{"formula": "SnSc6GeS4", "sg": "C2/m, No. 12", "xc": "r²SCAN", "distance from germanium to the closest atom in its first coordination shell [Å]": 2.708, "first-shell Ge bond distance (max.) [Å]": 2.752}
{"formula": "Pt3Al", "sg": "Cmmm", "xc": "optB88-vdW", "remark": "doubtful: it includes the strain energy of another functional's geometry", "formation energy from the elements [eV atom⁻¹]": -0.58, "experimental value": "Pt3Al (P4/mbm): formation enthalpy -280 kJ/mol (quoted from the de Boer 1988 and Pretorius 1991 compilations)"}
{"formula": "C10H7N3", "sg": "P-1, No. 2", "case": "+2.4% biaxial strain parallel to (010), zero out-of-plane strain", "xc": "rSCAN", "calculated lowest direct band-gap energy E_dir [eV]": 2.457}
{"formula": "Co4Ag", "sg": "I4/m, No. 87", "case": "(001) biaxial strain, ε = +3%", "xc": "EAM (force field)", "strain energy E_s [meV/atom]": 3.802, "average in-plane stress (tensile positive) [GPa]": 1.258}
{"formula": "LaSb2O4Cl", "sg": "P4/mmm, No. 123", "xc": "SevenNet-l3i5 (machine-learned potential)", "lowest q = 0 optical phonon frequency ν_opt (minus sign if imaginary) [cm⁻¹]": 21.79}
{"formula": "titanium monoselenide", "sg": "P-6m2, No. 187", "case": "using the ZrSe cell parameters", "xc": "r²SCAN", "Debye characteristic temperature from elastic data [K]": 382.3}
{"formula": "GaAl4P5", "sg": "I-4m2", "xc": "r²SCAN", "bulk elastic modulus [GPa]": 90}
{"formula": "InNaGeS4", "sg": "I-4, No. 82", "xc": "PBEsol", "shear modulus (VRH average) [GPa]": 7.43, "polycrystalline Young's modulus (Hill) [GPa]": 20.01, "single-crystal elastic constant C11 [GPa]": 38.27, "single-crystal elastic constant C12 [GPa]": 14.01, "single-crystal elastic constant C13 [GPa]": 17.50}